Q: What does r2SCAN+D3(BJ) give for ordered WVS2.5Te1.5 (Pm, #6) (-2.25% biaxial strain in the (100) plane)?
A: The volume is 19.9 Å³/atom.

Task: estimate the DFT (r2SCAN) result for Cu4In2Sn (R-3m).
Answer: volume 17.5 Å³/atom

Q: What does DFT-PBEsol give for Cr2TeO6 (P42/mnm) (spins alternating (100) planes)?
A: The volume is 10.4 Å³/atom.
When Cr2TeO6 (P42/mnm) is measured, the volume is 10.35 Å³/atom (diffraction).

Q: What does MACE-MPA-0 (machine-learned potential) give for IrNi7 (Fm-3m, #225) (+3% uniaxial strain along [001])?
A: The volume is 11.6 Å³/atom.